inverse spinel magnesium gallium oxide (Imma), Zn dopant on a Ga site (6-fold site), 1 in 8 by DFT-PBEsol => lattice parameter along the a axis 5.856 angstrom, lattice parameter b 5.923 angstrom, c-axis length 8.252 angstrom, average of the 6 shortest interatomic distances from the doping site 2.056 angstrom, per-atom volume change ΔV/V_0 0.551 %
Bi₃SbTe₆ (Pm) by r2SCAN+D3(BJ) => lattice parameter along the a axis 7.565 angstrom, lattice parameter b 4.363 angstrom, c-axis length 10.74 angstrom, density ρ 7.293 g/cm3, average nearest-neighbour interatomic distance 3.059 angstrom, conventional unit-cell parameter β 103.5 degrees
TaMo₃N₄ (C2/m) by DFT-PBEsol => lattice parameter along the a axis 12.37 angstrom, lattice parameter b 2.863 angstrom, c-axis length 4.916 angstrom, conventional unit-cell parameter β 113.4 degrees
NaZnAs (P4/nmm), Te dopant on an As site, under +2.25% of biaxial strain in the (001) plane, 12.5% Te by DFT-PBEsol => lattice parameter along the a axis 4.217 angstrom, c-axis length 7.011 angstrom, average of the 4 shortest interatomic distances from the doping site 2.833 angstrom, per-atom volume change ΔV/V_0 1.010 %
GeSc₂Se₂Te₂ (Imm2) by DFT-PBEsol => lattice parameter along the a axis 5.602 angstrom, lattice parameter b 5.690 angstrom, c-axis length 11.14 angstrom, density ρ 5.385 g/cm3, average nearest-neighbour interatomic distance 2.693 angstrom, smallest interatomic separation 2.604 angstrom
MnPdGe (P-62m) by DFT-PBEsol => lattice parameter along the a axis 6.997 angstrom, c-axis length 3.023 angstrom, density ρ 9.094 g/cm3, average nearest-neighbour interatomic distance 2.545 angstrom, mean bond length at the Mn site for 13-fold coordination 2.785 angstrom; vs experiment: a = 6.639, c = 3.577 Å (diffraction)
Hf₅Zr₂N₇ (Immm) by DFT (LDA) => lattice parameter along the a axis 3.167 angstrom, lattice parameter b 4.483 angstrom, c-axis length 22.22 angstrom
V2NbTa2C5 (Immm) by DFT-PBEsol => lattice parameter along the a axis 3.070 angstrom, lattice parameter b 4.348 angstrom, c-axis length 15.31 angstrom, density ρ 10.02 g/cm3, average nearest-neighbour interatomic distance 2.152 angstrom, smallest interatomic separation 2.135 angstrom
ordered SrS₀.₂₅Se₀.₇₅ (R-3m) by DFT-PBE => lattice parameter along the a axis 4.412 angstrom, c-axis length 43.26 angstrom
Ru₂CoNi (Pmmm) by DFT-PBEsol => lattice parameter along the a axis 2.564 angstrom, lattice parameter b 3.610 angstrom, c-axis length 5.117 angstrom, density ρ 11.21 g/cm3, average nearest-neighbour interatomic distance 2.547 angstrom, smallest interatomic separation 2.539 angstrom
HfZrTi2O8 (P2) by DFT-r2SCAN => lattice parameter along the a axis 4.779 angstrom, lattice parameter b 5.636 angstrom, c-axis length 5.037 angstrom
RuCuAl (F-43m), Sn dopant on an Al site, 1 in 8 by DFT-PBE => lattice parameter along the a axis 5.711 angstrom, average of the 4 shortest interatomic distances from the doping site 2.534 angstrom, per-atom volume change ΔV/V_0 1.714 %
tetragonal Fe2As (P4/nmm), Ge substituting for As, 12.5% Ge by DFT-PBE => lattice parameter along the a axis 3.670 angstrom, c-axis length 5.804 angstrom, average of the 9 shortest interatomic distances from the doping site 2.487 angstrom, per-atom volume change ΔV/V_0 0.246 %
BaTiO3 (Amm2) by DFT-PBE => lattice parameter along the a axis 3.977 angstrom, lattice parameter b 5.798 angstrom, c-axis length 5.850 angstrom; vs experiment: a = 3.99, b = 5.669, c = 5.682 Å (diffraction, on the paper's own axes)
ceria (ceric oxide) (Fm-3m), Gd dopant on a Ce site, 1 in 8 by DFT-PBE => lattice parameter along the a axis 5.465 angstrom, average of the 8 shortest interatomic distances from the doping site 2.393 angstrom, per-atom volume change ΔV/V_0 0.102 %
CuSn₃O₄ (P4mm), Al dopant on a Sn site (site 3 of 3), 8.33% Al by r2SCAN+rVV10 => lattice parameter along the a axis 3.821 angstrom, c-axis length 8.957 angstrom, average of the 4 shortest interatomic distances from the doping site 1.831 angstrom, per-atom volume change ΔV/V_0 0.537 %
CdS (Imm2), under +0.75% of biaxial strain in the (110) plane by DFT-PBEsol => lattice parameter along the a axis 4.095 angstrom, lattice parameter b 4.155 angstrom, c-axis length 5.877 angstrom
WRuO₄ (P-42₁m) by DFT-PBEsol => lattice parameter along the a axis 4.758 angstrom, c-axis length 5.669 angstrom
ordered W₀.₅Mo₀.₅Se₀.₂₅Te₁.₇₅ (P3m1) by rev-vdW-DF2 => lattice parameter along the a axis 3.504 angstrom, c-axis length 27.94 angstrom
ordered In₀.₅Ga₀.₅As (Amm2) by DFT-r2SCAN => lattice parameter along the a axis 4.157 angstrom, lattice parameter b 16.65 angstrom, c-axis length 11.79 angstrom, density ρ 5.444 g/cm3, average nearest-neighbour interatomic distance 2.509 angstrom, mean bond length at the As site for 4-fold coordination 2.552 angstrom
cubic rubidium hexabromostannate(IV) by DFT-PBE => lattice parameter along the a axis 10.99 angstrom, density ρ 3.845 g/cm3, average nearest-neighbour interatomic distance 2.924 angstrom, smallest interatomic separation 2.649 angstrom; vs experiment: a = 10.577 Å (single crystal, 101 K, single-crystal X-ray diffraction)
Ga₂AlN₂P (Cm) by DFT-r2SCAN => lattice parameter along the a axis 17.66 angstrom, lattice parameter b 3.386 angstrom, c-axis length 5.580 angstrom, conventional unit-cell parameter β 90.33 degrees
Mg₂ZnSSe₂ (I-4m2), As dopant on a Zn site, 20% As by DFT-r2SCAN => lattice parameter along the a axis 4.171 angstrom, c-axis length 16.78 angstrom, average of the 4 shortest interatomic distances from the doping site 2.691 angstrom, per-atom volume change ΔV/V_0 1.906 %
GeC5 (P3m1) by DFT-r2SCAN => lattice parameter along the a axis 2.780 angstrom, c-axis length 6.891 angstrom, density ρ 4.776 g/cm3, average nearest-neighbour interatomic distance 1.594 angstrom, smallest interatomic separation 1.506 angstrom